Computed values

[DFT-LDA] Sn2CuLi (P-3m1, trigonal): DOS near EF (about ±0.2 eV) = 0.348 states/eV per atom, ⟨vF⟩ = 9.109 10⁵ m/s
[GGA-PBEsol] Ag3Cu3Sn2 (Pmm2), -1.5% biaxial strain in the (001) plane: calculated bandgap energy = 0.0 eV
[GGA-PBE] tellurium (Te) (Pm-3m, cubic), +2% (001) biaxial strain, out-of-plane dimension fixed (remark: doubtful): strain energy = 9.445 meV atom⁻¹
[GGA-PBEsol] Sn5As3 (R3m, rhombohedral): calculated bandgap energy = 0.0 eV
[PET-OMAD-S (machine-learned potential)] Pt2Ti2SiGe (P-4m2, tetragonal): average volume per atom = 17 Å³/atom
[GGA-PBE] AlGaO3 (R32, rhombohedral), at a pressure of 5 GPa: average volume per atom = 9 Å³/atom
[HSEsol] AlCaSiH (P3m1, trigonal): calculated Eg^dir = 1.675 eV
[HSE06@PBE] disilicon dinitride oxide (Si2N2O) (Cmc21, orthorhombic), -2% (001) biaxial strain: calculated bandgap energy = 6.8 eV
[PET-OMAD-S (machine-learned potential)] Ti8Si5Ge3 (P2/m, monoclinic), +3% strain along the [001] axis, no transverse cell relaxation (remark: doubtful): strain energy = 9.677 meV atom⁻¹, uniaxial tensile stress (negative in compression) = 7.114 GPa
[GGA-PBEsol] SnGeSi2O8 (Imm2), -1% biaxial strain in the (001) plane: calculated Eg^dir = 2.668 eV
[DFT-LDA] SrCaS2 (R-3m): CBM effective mass = 0.38 m₀
[r²SCAN] CSi5 (P3m1, trigonal): elastic constant C33 = 284.3 GPa, elastic constant C44 = 70.81 GPa, Voigt-Reuss-Hill Poisson ratio ν_VRH = 0.226, empirically estimated Vickers hardness = 11.01 GPa, longitudinal sound speed in the polycrystalline material = 9.040 km s⁻¹, transverse wave speed cT in a polycrystalline solid = 5.380 km s⁻¹
[HSE] cubic perovskite barium titanate: calculated Eg^dir = 3.289 eV [measured: band gap = 3.41 eV (thermal gap from high-temperature equilibrium conductivity (above 600 C), conductivity minimum vs PO2)]
[HSE06@PBE] pyrite-type tin dioxide: calculated Eg^dir = 2.173 eV [measured: SnO2 (tetragonal, P42/mnm): band gap = 3.6 eV]
[GGA-PBEsol] wurtzite aluminum nitride (P63mc, hexagonal), +1.6% (11-20) biaxial strain (remark: without LO-TO splitting): highest phonon wavenumber at q = 0 (without LO–TO splitting) = 695 1/cm [measured: AlN (F-43m): highest zone-centre phonon = 646 cm⁻¹ (film, infrared spectroscopic ellipsometry)]
[GGA-PBEsol] SnGe2Si3N8 (C2/m, monoclinic), +3.6% strain along the [100] axis, no transverse cell relaxation (remark: without LO-TO splitting): highest phonon wavenumber at q = 0 (without LO–TO splitting) = 811 1/cm
[rSCAN] NbTaNa2O6 (P4/mmm, tetragonal), at a pressure of 12 GPa: H − H(Pmm2) = 3.10 meV atom⁻¹
[GGA-PBEsol] anti-Ruddlesden-Popper Ca4Sb2O (I4/mmm), -0.8% biaxial strain in the (001) plane (remark: doubtful): ⟨ε∞⟩ = 10.15, directionally averaged long-wavelength refractive index = 3.186
[EAM (force field)] Fe2Pt3PdNi2 (Pmm2), -2.4% uniaxial strain along [001]: average volume per atom = 13 Å³/atom
[GGA-PBEsol] TaNb3O8 (Cmmm), -0.5% uniaxial strain along [001]: lattice constant a = 6.970 Å, cell length b = 6.977 Å, unit cell dimension c = 5.744 Å, D_calc = 6.986 g cm⁻³, average distance from each atom to its closest neighbor = 2.011 Å, shortest Nb–neighbor distance in the first coordination shell = 2.005 Å
[GGA-PBEsol] defect chalcopyrite mercury thiogallate (I-4, tetragonal), +1.5% (001) biaxial strain: out-of-plane strain normal to (001) = -1.725 %
[GGA-PBEsol] lanthanum monosulfide (LaS) (Fm-3m, cubic), fixed LaSe cell: DOS near EF (about ±0.2 eV) = 0.636 states/eV per atom, ⟨vF⟩ = 6.382 10⁵ m/s, VRH shear modulus G = 34.63 GPa, aggregate Young's modulus Y (VRH) = 85.34 GPa, elastic constant C11 = 128.7 GPa, elastic constant C12 = 15.30 GPa
[GFN1-xTB (tight binding)] GeSi3 (P3m1, trigonal), +1.6% strain along the [0001] axis, no transverse cell relaxation: strain energy = 2.816 meV atom⁻¹, uniaxial tensile stress (negative in compression) = 2.454 GPa
[PBE0] Al4AsP3 (P-43m, cubic), +1.5% (111) biaxial strain: calculated Eg^dir = 2.583 eV
[PBE0@PBE] Ca4NSbBr2 (I-4m2, tetragonal), at a pressure of 2 GPa: calculated Eg^dir = 3.063 eV
[GFN1-xTB (tight binding)] wurtzite indium phosphide (P63mc, hexagonal): average volume per atom = 27 Å³/atom [measured: InP (F-43m): volume = 25.03 Å³/atom (diffraction)]
[rSCAN] CoRh (R-3m, rhombohedral): total magnetic moment per atom = 1.4 Bohr magnetons per atom
[RPBE] BiCuAsCl (R3m, rhombohedral), at a pressure of 1 GPa: average volume per atom = 30 Å³/atom
[MACE-MPA-0 (machine-learned potential)] cubic rhenium trioxide: minimum optical phonon frequency ω_min at the Γ point (imaginary modes negative) = 229.7 1/cm
[r²SCAN] CuPbS2 (P4/mmm, tetragonal): D_calc = 6.786 g cm⁻³, average distance from each atom to its closest neighbor = 2.667 Å, lattice constant a = 3.920 Å, unit cell dimension c = 5.334 Å, avg. NN distance at the S site (6 neighbors) = 2.737 Å
[PBEsol+D3] SrMgO4 (I422, tetragonal): direction-averaged hole mass mh (harmonic mean) = 1.380 m₀
[GGA-PBEsol] gallium oxide (Ga2O3) (Pbcn, orthorhombic), -2.4% (001) biaxial strain: direction-averaged hole mass mh (harmonic mean) = 1.506 m₀, strain energy = 15.42 meV atom⁻¹, average in-plane stress (σxx + σyy)/2 (tensile > 0) = -10.89 GPa